Calculated properties

Task: estimate the r²SCAN result for FePtO3 (space group Cmcm) (external pressure of 4 GPa).
Answer: density of states N(E) averaged over approximately EF ± 0.2 eV 0.514 states/eV per atom, spin polarisation of the electronic states near the Fermi level -99.86 % and maximum local spin moment 3.806 μB

Q: What does DFT-LDA give for gahnite (ZnAl2O4)?
A: The ΔEf is -3.05 eV atom⁻¹.
In experiments on it, the formation enthalpy is -2071 kJ/mol (298 K).

Task: estimate the PBE+U result for Rb2NiSi2O6 (space group C2221).
Answer: magnetization M 0.18 Bohr magnetons per atom

Q: What does GGA-PBEsol give for CdMnGeO4 (space group Imma) (+2.4% (001) biaxial strain, out-of-plane dimension fixed)?
A: The magnetization M is 0.00 Bohr magnetons per atom.

Task: estimate the GGA-PBE result for wurtzite ZnS (space group P6_3mc).
Answer: static k value 9.2
In the lab, ZnS (F-43m) shows a static permittivity of 8.32 (experimental value quoted from earlier work).

Q: What does GGA-PBE give for MgTa2O6 (space group P42/mnm)?
A: The electron effective mass is 1.57 m0.

Q: What does r²SCAN give for fcc ScH2 (+3% (001) biaxial strain, out-of-plane dimension fixed)?
A: The lowest zone-center optical phonon frequency (negative if imaginary) is 911.7 cm⁻¹.

Task: estimate the GGA-PBE result for pyrite-type PdAs2.
Answer: average volume per atom 18.7 Å3/atom
When PdAs2 (Pa-3) is measured, the volume is 17.81 Å³/atom (diffraction).